- MgCd₂Zn₂O₅ (Cm), Mgᵢ⁰, 30 atoms per supercell: mBJ theoretical widest gap near the Fermi level 1.335 eV, theoretical gap between filled and empty levels 1.335 eV
- Mg₂BeCd₃Te₆ (P3m1): HSE theoretical widest gap near the Fermi level 1.968 eV, theoretical gap between filled and empty levels 1.968 eV
- scandium(III) selenide (R3̄), Va_Sc⁰ (site 2 of 3), 40 atoms per supercell: HSE theoretical widest gap near the Fermi level 1.806 eV, theoretical gap between filled and empty levels 0.000 eV [lab value: undoped Sc2Se3 (Fddd): band gap = 2.13 eV]
- Bi3SbS2Te4 (Pm), P substituting for Sb, 1 in 4: rVV10 theoretical widest gap near the Fermi level 0.220 eV, theoretical gap between filled and empty levels 0.220 eV
- wolframite-type nickel molybdate (P2/c), Ir_Mo, 1 of 4 replaced: HISS (remark: not the ground state; doubtful: the cell isn't fully relaxed) theoretical widest gap near the Fermi level 2.700 eV, theoretical gap between filled and empty levels 2.700 eV, net spin moment of the cell 5 μB, largest spin moment on one atom 1.756 μB [lab value: undoped NiMoO4 (P2/c): band gap = 1.7 eV (polycrystal, 295 K, optical reflectance edge)]
- kesterite CZTSe (I4̄): HSE12 (remark: doubtful) theoretical widest gap near the Fermi level 1.127 eV [lab value: band gap = 1.0 eV (kesterite, approximate value)]
- InAl₅As₆ (P1), Al_As⁰ (site 3 of 3), 36 atoms per supercell: HSE theoretical widest gap near the Fermi level 0.568 eV, theoretical gap between filled and empty levels 0.397 eV, net spin moment of the cell 2 μB, largest spin moment on one atom 0.163 μB
- ScSbSe2Te, S substituting for Te (next to 3 Sb) in a sheet, 1 in 6: r²SCAN theoretical widest gap near the Fermi level 1.086 eV, theoretical gap between filled and empty levels 1.086 eV
- FeSeO₃F (P2₁/c), Se_Fe⁰, 48 atoms per supercell: SOGGA11-X (remark: not the ground state; doubtful) theoretical widest gap near the Fermi level 2.579 eV
- LaAuO₃ (P2₁/m), Mg_Au, 1 of 6 replaced: GGA-PBEsol theoretical widest gap near the Fermi level 1.751 eV, theoretical gap between filled and empty levels 0.000 eV
- SrCu₂O₂ (Fddd), Se_Cu, 1 of 12 replaced: WC theoretical widest gap near the Fermi level 1.458 eV, theoretical gap between filled and empty levels 0.000 eV [lab value: undoped SrCu2O2 (tetragonal, I41/amd): optical gap = 3.3 eV (direct, approximate)]
- beta-beryllium oxide, P_O, 1 of 16 replaced: GGA-PBEsol theoretical widest gap near the Fermi level 3.538 eV, theoretical gap between filled and empty levels 0.578 eV [lab value: undoped BeO (wurtzite, P63mc): band gap = 10.6 eV]